First-principles data

Calculations on Ti3S4Se2 (P3m1) (on the lattice of Ge3S4Se2) with DFT (LDA) yield an electronic DOS in a window of about ±0.2 eV centered on the Fermi energy of 0.239 states/eV per atom.

Calculations on Sn2Se (P63/mmc) with hybrid DFT (HSE06) yield a formation energy per atom of -0.03 eV per atom.

With OFR2, we obtain for beta-elemental tin (I41/amd) (+1.6% biaxial strain in the (100) plane, other dimensions held) an electronic DOS in a window of about ±0.2 eV centered on the Fermi energy of 0.477 states/eV per atom, a mean Fermi speed of 12.34 10⁵ m/s, a strain energy per atom of 4.622 meV/atom and an avg. in-plane stress (+ = tension) of 1.814 GPa.

With DFT (PBEsol), we obtain for TlSbCl6 (C2/m) a volume per atom of 31.3 Å³/atom.

With DFT (PBEsol), we obtain for LuTaSe4 (C2/c) a volume per atom of 23.3 Å³/atom.

With BLYP, we obtain for Li2MgZnSb2 (P-4m2) a formation energy per atom of -0.53 eV per atom.

With PET-OMat-S (machine-learned potential), we obtain for zirconium monosulfide (P4/nmm) (-1.6% biaxial strain in the (110) plane) a volume per atom of 17.6 Å³/atom. Measurements on unstrained ZrS (P4/nmm) find a volume of 19.88 Å³/atom (diffraction).

Calculations on Ge2N2O (Cmc21) (-0.8% biaxial strain in the (001) plane) with DFT (PBEsol) yield a static dielectric constant ε_0 of 7.6.